Calculated properties

HSE06+D3(BJ) run on SrBi2Se4, sheet finished: ionization potential = 6.6 eV
LDA run on CsPbClBr2 (P4/mmm) finished: bulk modulus = 27 GPa
optB86b-vdW run on CrFeGa2 (P4/mmm) finished: magnetic moment = 0.0 μB/atom
GGA-PBEsol run on CuAlW2O8 (copper aluminum tungsten oxide) (P2) (remark: doubtful) finished: electron effective mass = 2.20 m_e
GGA-PBE run on YSr2TaO6 (yttrium strontium tantalum oxide) (P4/mmm), under 12 GPa pressure finished: lattice constant a = 4.106 Å, lattice constant c = 8.208 Å, density = 6.493 g/cm³, mean distance to the nearest neighbour = 2.152 Å, mean distance from the Sr site to its 12 nearest neighbours = 2.912 Å
GGA-PBEsol run on Zr2Si3C3Sn2 (P3m1), under 6 GPa pressure finished: volume = 15 Å³/atom
PBE+D3 run on TlSe (thallium monoselenide) (P6_3/mmc) finished: density of states within about 0.2 eV of the Fermi level = 0.525 states/eV per atom, mean Fermi velocity = 5.507 10⁵ m/s
r²SCAN run on Ba3SrMo4O16 (barium strontium molybdenum oxide) (P1), (010) biaxial strain, ε = +0.75% (remark: doubtful) finished: electron effective mass = 2.51 m_e
LDA run on Al2InGaO6 (P-3m1), +1.5% uniaxial strain along [0001] finished: mean transverse strain = -0.367 %
LDA run on TiRh intermetallic (P-6m2) finished: density of states within about 0.2 eV of the Fermi level = 1.464 states/eV per atom, mean Fermi velocity = 2.625 10⁵ m/s
r²SCAN run on Cd3SSe2 (Cm), -1% uniaxial deformation along [001] finished: volume = 28 Å³/atom
HSE06 run on Hf2GeTiO8 (C222) finished: calculated band gap = 4.6 eV
PBE+D3 run on InGa3Al2N6 (indium gallium aluminum nitride) (P-4m2), (001) biaxial strain, ε = +1.5% finished: calculated band gap = 1.5 eV
GGA-PBEsol run on MnZrO3 (R-3), -0.8% uniaxial strain along [1-100] finished: lattice constant a = 5.367 Å, lattice constant c = 14.27 Å, density = 5.401 g/cm³, mean distance to the nearest neighbour = 2.049 Å, shortest distance from Zr to its first shell of neighbours = 2.034 Å, longest distance from Zr to its first shell of neighbours = 2.187 Å
LAK run on simple cubic antimony, under 3 GPa pressure finished: volume = 30 Å³/atom [measured: Sb (Pm-3m) at ambient pressure: volume 31.55 Å³/atom (diffraction)]
EAM (force field) run on PtNi3Cu2Al4 intermetallic (P3m1), (10-10) biaxial strain, ε = +1% finished: volume = 15 Å³/atom